With DFT-r2SCAN, we obtain for Ag2CdSiS4 in Pna21 a formation energy of -0.58 eV per atom.

Calculations on the (1 0 -1) Ca3Al3N5 surface in P-1 with DFT-r2SCAN yield an ionization potential of 3.34 eV.

Calculations on ZnBe3Te4 in I-42m (temperature: 600, bands: hse06, carriers: electrons, doping: 19) with derived from AMSET without the carriers' screening of phonons (r²SCAN's bands fitted to HSE06's, with spin-orbit coupling), and from the phonons' Boltzmann equation (r²SCAN+rVV10) yield a peak figure of merit with electrons at 600 K for the lattice scaled from 300 K of 0.163.

Calculations on VMoO5 in P4/n with r²SCAN+U+rVV10 yield a share of the heat-carrying phonons' scattering that is by four-phonon collisions at 300 K by the Boltzmann equation in r2SCAN+U of 7.5 % and a free path beyond which half of the heat is carried at 300 K by the Boltzmann equation in r2SCAN+U of 27.0 nm.

With DFT-HSE06, we obtain for chalcopyrite CuGaTe2 a lattice thermal conductivity in its best direction at 300 K by the Boltzmann equation in HSE06 of 10.29 W/(m K).

With DFT-HSE06, we obtain for Pb2YSbO6 in C2/c a calculated band gap of 3.92 eV.

Calculations on Ti3Ni4P4 in Pm with DFT-r2SCAN yield a formation energy of -1.02 eV per atom.

Calculations on YZrN2 in R-3m (gap: HSE06) with an index that was given by hand (remark: with an index that was given by hand) yield a mask's difference in best focus between two pitches of 10.4 nm, a thickness for an optical density of 3 at 193 nm of 77 nm, a contrast of the mask's dense lines of 99.8 %, a film's refractive index n at 193 nm of 4.10 and a film's extinction coefficient k at 193 nm of 1.25.

Calculations on Y4Zr3O12 in P-1 with DFT-HSE06 yield a calculated least direct gap of 5.96 eV.

With DFT-r2SCAN, we obtain for the (1 0 -1) Mg3In2Se6 surface in C2/m an ionization potential of 5.76 eV.

Calculations on Ag2GaAlSe2S2 in C2 with DFT-r2SCAN yield a density of 4.84 g/cm³, an energy above competing phases of 25 meV/atom and a cohesive energy of 3.59 eV/atom.

With r²SCAN+rVV10, we obtain for the (1 0 0) Rb2AlF5 surface in P4/mmm a surface energy of 0.35 J/m².

With DFT-r2SCAN, we obtain for H-LaBO3 in P21/m a net magnetic moment of 0.00 μB per atom.

With Meep, on r²SCAN+rVV10 with the gap of HSE06, we obtain for Sc2OI3 in C2/m a wire-grid extinction ratio at 193 nm of 35.8 dB and a wire-grid transmittance at 193 nm of 27 %.

Calculations on Ba2Hg3Tl3 in R3m with DFT-r2SCAN yield a density of 9.98 g/cm³, an energy above competing phases of 23 meV/atom, a cohesive energy of 1.89 eV/atom and a states at Fermi level of 0.52 per eV per atom.

With AMSET without the carriers' screening of phonons (r²SCAN's bands fitted to HSE06's, with spin-orbit coupling), we obtain for Sn2SeS in P21/m (temperature: 600, bands: hse06, carriers: holes, doping: 19) a share of polar phonons in the pure crystal's scattering of holes at 600 K of 90 %, a rate at which polar phonons scatter holes in the pure crystal at 600 K of 93.9 per ps and a Seebeck coefficient with 10¹⁹ holes per cm³ at 600 K by AMSET of 288 μV/K.

With DFT-r2SCAN, we obtain for WSi in P4/nmm a net magnetic moment of 0.00 μB per atom.

Calculations on cubic ScN with DFT-HSE06 yield a net magnetic moment of 0.00 μB per atom.

Calculations on Fe5Co3 in Im-3m with DFT-r2SCAN yield a width of the hyperbolic range of photon energy of 0.00 eV, a chroma C* of 3, a lightness L* of 77, a redness a* of 2, a yellowness b* of -2 and a least plasma energy over polarisations of 6.08 eV.

With DFT-r2SCAN, we obtain for Lu2GeTe in R-3m a calculated band gap of 0.00 eV.

With Boltzmann equation in r²SCAN, we obtain for ordered Cd0.8Zn0.2Te in I-4 (temperature: 300) a mean lattice thermal conductivity at 300 K by the Boltzmann equation in r2SCAN of 4.51 W/(m K), a lattice thermal conductivity in its worst direction at 300 K by the Boltzmann equation in r2SCAN of 4.24 W/(m K), a ratio of the best direction's lattice thermal conductivity to the worst's at 300 K by the Boltzmann equation in r2SCAN of 1.10 and a mean width of the phonons, as a share of their frequency, in r2SCAN at 300 K of 2.0 %.

With DFT-r2SCAN, we obtain for Ti4WC5 in C2/m a shear modulus of 218 GPa and a Young's modulus of 523 GPa.

With DFT-r2SCAN, we obtain for LaNi2Al3 in Cmcm a density of 5.56 g/cm³, an energy above competing phases of -22 meV/atom, a cohesive energy of 4.66 eV/atom and a states at Fermi level of 0.42 per eV per atom.

With DFT-r2SCAN, we obtain for SnP4O12 in Pbcn a calculated band gap of 4.53 eV.

In experiments on CdF2 (Fm-3m), the volume is 13.03 Å³/atom (diffraction). Calculations on cubic CdF2 with r²SCAN+rVV10 yield a volume of 12.9 Å³ per atom.

Calculations on Mg2Si2As3P in C2 with DFT-r2SCAN yield a shear modulus of 34 GPa and a Young's modulus of 87 GPa.

Calculations on the (11-20) Hf2RuAl3 surface in P63/mmc with DFT-r2SCAN yield a work function of 4.11 eV.

With r²SCAN+rVV10, from the optical spectrum, we obtain for Y3MgAl2 in P-3m1 a plasma energy of the free electrons of 2.69 eV.

With r²SCAN, with HSE06's ε∞, we obtain for CdNpO4 in Cmmm a static dielectric constant of 13.5.

With DFT-r2SCAN, we obtain for the (114) surface of Y3Ge4 in Cmcm a surface energy of 1.05 J/m².

Calculations on NdCdSn in I4/mmm with DFT-r2SCAN yield a formation energy of -0.65 eV per atom.

Calculations on Bi3AsTe3S3 in R3m with DFT-HSE06 yield a calculated band gap of 0.40 eV.